{"compound": "SrVP2", "space_group": "Cmce", "method": "vdW-DF-cx", "volume [Å³/atom]": 22}
{"compound": "orthorhombic Hf1 O5 W1", "space_group": "Pmm2, #25", "system": "+2% biaxial strain parallel to (001)", "method": "DFT-r2SCAN", "remark": "doubtful", "energy relative to the unstrained cell [meV/atom]": 15.38}
{"compound": "PdMn", "space_group": "Pm-3m", "system": "at 10 GPa", "lab value": "PdMn (Pm-3m) at ambient pressure: volume = 15.63 Å³/atom (diffraction)", "method": "PET-OMat-S (machine-learned potential)", "volume [Å³/atom]": 14}
{"compound": "Cd2MnZnTe4", "space_group": "Cm", "system": "+3% uniaxial strain along [100], other dimensions held", "method": "DFT-PBEsol", "remark": "doubtful", "energy relative to the unstrained cell [meV/atom]": 5.977}
{"compound": "cubic Ni1 V2", "space_group": "Fm-3m, #225", "system": "at 3 gigapascals", "method": "DFT-PBE", "density of states within about 0.2 eV of the Fermi level [states/eV per atom]": 1.883, "mean Fermi velocity [10⁵ m/s]": 2.369}
{"compound": "monoclinic ordered GaAs0.8Sb0.2", "space_group": "Cm, #8", "method": "HSE06@PBE", "computed band gap [eV]": 0.9}
{"compound": "trigonal ordered GaSe0.875S0.125", "space_group": "P3m1, #156", "system": "-1.2% biaxial strain parallel to (0001)", "method": "PBEsol+D3(BJ)", "computed smallest direct gap [eV]": 1.016}
{"compound": "triclinic ordered Cs0.5Rb0.5LuSe2", "space_group": "P-1, #2", "system": "ordered, space group P-1", "method": "PBE+D3(BJ)", "remark": "doubtful", "electron effective mass [m_e]": 0.47}
{"compound": "rhombohedral ordered Cd0.5Zn0.5Te", "space_group": "R3m, #160", "system": "-1% biaxial strain parallel to (0001)", "method": "GLLB-SC", "electron effective mass [m_e]": 0.08}
{"compound": "RuSi2", "space_group": "Fm-3m", "method": "SevenNet-0 (machine-learned potential)", "volume [Å³/atom]": 15}
{"compound": "tetragonal B1 C1 Eu1 Rh1", "space_group": "P4_1, #76", "method": "PBE+U", "formation energy [eV/atom]": -0.1}
{"compound": "tetragonal Ca1 O2 Ru1 Te1", "space_group": "P4/mmm, #123", "method": "WC", "density of states within about 0.2 eV of the Fermi level [states/eV per atom]": 0.634}
{"compound": "Fe2SbPSe6", "system": "sheet", "method": "DFT-r2SCAN", "remark": "doubtful", "ionization potential [eV]": 4.5}
{"compound": "Zn3SSeTe", "space_group": "P3m1", "method": "DFT-r2SCAN", "elastic constant C33 [GPa]": 120.5, "elastic constant C44 [GPa]": 24.61, "Poisson's ratio (Hill average)": 0.296, "longitudinal speed of sound in a polycrystal [km/s]": 4.430, "transverse speed of sound in a polycrystal [km/s]": 2.386, "elastic Debye temperature [K]": 276.8}
{"compound": "Ti4Y2O9", "space_group": "R3", "method": "DFT-PBE", "density of states within about 0.4 eV of the Fermi level [states/eV per atom]": 0.467}
{"compound": "orthorhombic titanium monosilicide", "space_group": "Cmmm, #65", "system": "+1% biaxial strain parallel to (010)", "method": "DFT-PBE", "lowest optical phonon at the zone centre (negative if imaginary) [cm⁻¹]": 125.6}
{"compound": "orthorhombic Mo3 Re1 S8", "space_group": "Pmm2, #25", "method": "optB88-vdW", "density of states within about 0.4 eV of the Fermi level [states/eV per atom]": 0.239}
{"compound": "monoclinic Fe1 Mn1 O1 S1", "space_group": "Pm, #6", "method": "DFT-PBE", "largest spin moment on one atom [μB]": 4.147}
{"compound": "ZnHg3Se4", "space_group": "P-43m", "method": "DFT-r2SCAN", "bulk modulus [GPa]": 53}
{"compound": "Zn8SnSiGe2", "space_group": "I4/mmm", "method": "PET-OMat-S (machine-learned potential)", "formation energy [eV/atom]": 0.1}
{"compound": "monoclinic La4 O4 S1 Se1", "space_group": "P2/m, #10", "system": "+3.6% biaxial strain parallel to (001)", "method": "DFT-HSE06", "computed smallest direct gap [eV]": 3.675}
{"compound": "Li2Cd2NSb", "space_group": "R3m", "method": "SCAN", "density of states within about 0.2 eV of the Fermi level [states/eV per atom]": 0.174}
{"compound": "ordered Hf0.75Zr0.25Se2", "system": "2D form, uniaxial strain of +6% parallel to the shortest primitive vector, no Poisson relaxation", "method": "PET-MAD-S 1.6 (machine-learned potential)", "energy relative to the unstrained cell [meV/atom]": 27.30, "uniaxial stress, positive in tension [N/m]": 3.395}
{"compound": "orthorhombic hafnium orthosilicate", "space_group": "Cmmm, #65", "lab value": "HfSiO4 (I41/amd): highest zone-centre phonon = 1022 cm⁻¹ (powder, Raman spectroscopy)", "method": "SevenNet-l3i5+D3(BJ) (machine-learned potential)", "remark": "without LO-TO splitting", "highest zone-center phonon [cm-1]": 822}